When PbIn2C (space group P6_3/mmc) is calculated with BEEF-vdW, the frequency of the lowest Γ-point optical mode (negative values denote imaginary frequencies) is 15.84 1/cm.
When Mn2Sr2OSe2F2 (space group I4/mmm) (spins alternating (101) planes) is calculated with PBEsol+U (remark: doubtful: it includes the strain energy of another functional's geometry), the energy referenced to the solution from a ferromagnetic initial guess is -193.9 meV per Mn atom.
We ran r2SCAN on CrFe6Ni7 (space group P4/mmm) (at 1.5 GPa) and found that its average volume per atom is 11.0 A^3/atom.
When α-SrSiO3 (space group C2/c) is calculated with r2SCAN, the average volume per atom is 15.0 A^3/atom. When SrSiO3 (C2/c) is measured, the volume is 14.92 Å³/atom (293 K, diffraction).